Computed values

[GW (G0W0 from PBE)] LiO4I (I41/a): theoretical smallest direct gap = 4.950 eV
[RPBE] lonsdaleite (C) (P63/mmc), -4.5% biaxial strain in the (10-10) plane, other dimensions held: theoretical smallest direct gap = 4.048 eV [expt.: unstrained C (diamond, Fd-3m): smallest direct gap = 7.12 eV (single crystal, 133 K, reflectance)]
[GW (G0W0 from LDA)] TiO2 (P42/nmc): theoretical smallest direct gap = 3.907 eV [expt.: TiO2 (anatase, I41/amd): smallest direct gap = 3.5 eV]
[PBE] Ba3Hf2TiO9 (P-3m1): theoretical smallest direct gap = 2.828 eV
[PBE0@PBE] Al5GaP6 (P31m): theoretical smallest direct gap = 3.603 eV
[PBE] Pb2HfSnO6 (Pmm2): theoretical smallest direct gap = 2.800 eV
[PBE+D3(BJ)] TiAsCl (P3m1), +0.5% biaxial strain in the (0001) plane: theoretical smallest direct gap = 0.890 eV
[r2SCAN+rVV10] InAlO3 (C2/m): theoretical smallest direct gap = 2.568 eV
[HSE06+D3(BJ)] KScZr2O6 (Amm2), on the lattice of KScTi2O6: theoretical smallest direct gap = 5.727 eV
[TPSS] MgCdW2O8 (P2): theoretical smallest direct gap = 3.096 eV
[LDA] SrPbTiSnO6 (Pmm2), +3% biaxial strain in the (001) plane, other dimensions held: theoretical smallest direct gap = 2.427 eV
[r2SCAN] BiTaO4 (Cmmm): theoretical smallest direct gap = 2.169 eV [expt.: BiTaO4 (P-1): band gap = 3.06 eV (powder, UV-vis diffuse reflectance)]
[HSE03] ZrSi2O6 (C2): theoretical smallest direct gap = 6.759 eV
[PBEsol+D3(BJ)] B3Sb2As (Imm2), +1.5% biaxial strain in the (001) plane, other dimensions held: theoretical smallest direct gap = 1.168 eV
[HSE06] SnSi3O8 (C2), at 10 GPa: theoretical smallest direct gap = 5.027 eV
[PBE] TlGaSeTe (C2): theoretical smallest direct gap = 0.513 eV